First-principles data

## B2 TiRu (Pm-3m)
MS2 results
lattice constant a: 3.061 Å
observed: a = 3.06 Å (CsCl type)

## Nb4AlC3 (P6_3/mmc)
vdW-DF-cx results
volume: 13 Å³/atom

## orthorhombic platinum silicide
HSEsol results
volume: 15 Å³/atom
observed: volume 14.95 Å³/atom (diffraction)

## LaRh (Cmcm)
r2SCAN+rVV10 results
energy of formation: -0.7 eV/atom
observed: formation enthalpy -113 kJ/mol, or -0.584 eV/atom (298 K, high temperature calorimetry)